Computed values

## ZrTi3O8 (P1), +1% biaxial strain in the (001) plane, other dimensions held
DFT-PBE results
remark: doubtful
hole mass (harmonic mean over directions): 3.163 m_e

## SrPbTi2O6 (I4mm)
PBE+U results
remark: doubtful
hole mass (harmonic mean over directions): 1.021 m_e

## ordered GaP0.5As0.5 (P-4m2), +0.5% isotropic strain within the (100) plane
DFT-PBE results
hole mass (harmonic mean over directions): 0.109 m_e
energy relative to the unstrained cell: 0.505 meV/atom
mean in-plane stress, positive in tension: 0.761 GPa

## Si2CO6 (C222), at a pressure of 7.5 GPa
DFT-PBEsol results
remark: doubtful
hole mass (harmonic mean over directions): 2.215 m_e

## PbSnBr4 (P4/nmm)
DFT (LDA) results
hole mass (harmonic mean over directions): 1.068 m_e

## BaSrZrTiO6 (Pmm2), +3% isotropic strain within the (001) plane
rSCAN results
remark: doubtful
hole mass (harmonic mean over directions): 1.573 m_e

## ordered Mg0.8Zn0.2O (I4/m), -1% isotropic strain within the (001) plane
DFT-PBEsol results
remark: doubtful
hole mass (harmonic mean over directions): 1.820 m_e

## Y2SiWO8 (I-4)
DFT-PBEsol results
remark: doubtful
hole mass (harmonic mean over directions): 3.528 m_e

## Ba2PbZr3O9 (P4/mmm), at a pressure of 5 GPa
DFT-PBE results
remark: doubtful
hole mass (harmonic mean over directions): 1.644 m_e

## Li2BiNbO6 (Amm2), uniaxial strain ε = +1.5% along [010]
DFT-PBE results
hole mass (harmonic mean over directions): 3.111 m_e
energy relative to the unstrained cell: 0.464 meV/atom
uniaxial stress, positive in tension: 0.787 GPa

## ordered Ge0.25Si0.75O2 (C2/m)
DFT-PBE results
hole mass (harmonic mean over directions): 1.346 m_e

## YAlN2 (R-3m)
DFT-PBEsol results
remark: doubtful: the gap is so narrow that the bands may be inverted
hole mass (harmonic mean over directions): 0.390 m_e

## ordered GaP0.2As0.8 (R3m)
r2SCAN+D3(BJ) results
hole mass (harmonic mean over directions): 0.149 m_e

## Zn4Se2STe (Pm), -0.75% biaxial strain in the (010) plane
DFT-PBEsol results
hole mass (harmonic mean over directions): 0.239 m_e
energy relative to the unstrained cell: 1.196 meV/atom
mean in-plane stress, positive in tension: -0.905 GPa

## YSc2InN4 (Cm), +1.5% strain along the [100] axis, no transverse cell relaxation
DFT-PBEsol results
hole mass (harmonic mean over directions): 0.416 m_e
energy relative to the unstrained cell: 2.913 meV/atom
uniaxial stress, positive in tension: 5.284 GPa

## SnGeO2 (Cm)
rev-vdW-DF2 results
hole mass (harmonic mean over directions): 1.093 m_e

## wurtzite ZnS (P63mc)
DFT-PBE results
hole mass (harmonic mean over directions): 0.436 m_e
experiment: hole mass = 1.4 m_e (along c, top)

## LaLuAl2O6 (Imm2)
WC results
remark: doubtful
hole mass (harmonic mean over directions): 0.992 m_e

## hexagonal LiZnSb (P63mc), at 3 GPa
r2SCAN+rVV10 results
hole mass (harmonic mean over directions): 0.182 m_e

## cubic lanthanum aluminate (Pm-3m), +0.8% isotropic strain within the (001) plane
DFT-PBE results
remark: doubtful
hole mass (harmonic mean over directions): 0.918 m_e

## Zn2HfSiO6 (R3), at a pressure of 4 GPa
GLLB-SC results
remark: doubtful
hole mass (harmonic mean over directions): 3.371 m_e

## ordered Sn0.0625Ge0.0625Si0.875 (P-42m)
GLLB-SC results
hole mass (harmonic mean over directions): 0.240 m_e

## SrAl2ZrO6 (P4/mmm), at a pressure of 2 GPa
DFT-PBE results
hole mass (harmonic mean over directions): 0.763 m_e

## Ge2Si (Imma)
DFT (LDA) results
hole mass (harmonic mean over directions): 0.102 m_e